Simulation summary

## BiTlSeTe [P-6m2]
PBEsol results
remark: doubtful
electron band mass: 0.15 m₀

## Cs2Cd2SbBi [P4mm]
PET-OMAD-S (machine-learned potential) results
modulus of rigidity (Hill average): 10.37 GPa
Hill-averaged Young's modulus: 25.96 GPa
stiffness matrix element C11: 36.49 GPa
stiffness matrix element C12: 6.91 GPa
stiffness matrix element C13: 11.83 GPa
stiffness matrix element C33: 24.20 GPa

## Al10Co2NbTaTi2 [I4/mmm]
MACE-MPA-0 (machine-learned potential) results
remark: without LO-TO splitting
highest Γ-point phonon frequency: 379 cm^-1

## Hg4SSe3 [Pm]
r²SCAN+D3(BJ) results
energy at which optical absorption first reaches 10 per micrometre: 2.555 eV
n at 589 nm: 3.425
extinction coefficient k at 589 nm: 0.174
n at 193 nm: 1.154
extinction coefficient k at 193 nm: 1.960

## ScAgV2O7 [C2], -2.4% uniaxial strain along [100], other dimensions held
PBEsol results
energy difference ΔE with respect to the unstrained lattice: 3.944 meV atom⁻¹
uniaxial tensile stress (negative in compression): -3.445 GPa

## BaF6Os [R-3m]
PBEsol results
remark: doubtful: the gap is so narrow that the bands may be crossed or inverted
calculated band gap: 0.0 eV

## La2ScInO6 [P21/c], at 9 GPa
HSE06 results
maximum first-shell bond length around lanthanum: 2.889 Å
(V − V_0)/V_0: -4.828 %

## HfIr [P4/mmm]
PBEsol results
bulk modulus: 227 GPa

## AlLaPd [P-6m2]
PET-OMAD-S (machine-learned potential) results
remark: doubtful: it relaxed to a cell whose proportions differ from the given one's by over 8%
modulus of rigidity (Hill average): 9.77 GPa
Hill-averaged Young's modulus: 28.02 GPa
stiffness matrix element C11: 110.3 GPa
stiffness matrix element C12: 103.5 GPa
stiffness matrix element C13: 55.48 GPa
stiffness matrix element C33: 61.71 GPa

## CO2-III [Cmce]
HSE06+D3 results
remark: doubtful: two programs disagree under rVV10
cell volume per atom: 15 Å^3/atom
observed: CO2 (Pa-3): volume 14.82 Å³/atom (150 K, diffraction)

## BaHNaO [P4/nmm]
r2SCAN results
enthalpy of formation: -1.5 eV/atom

## MoN4TiZr2 [P2/m]
PBEsol results
cell volume per atom: 11 Å^3/atom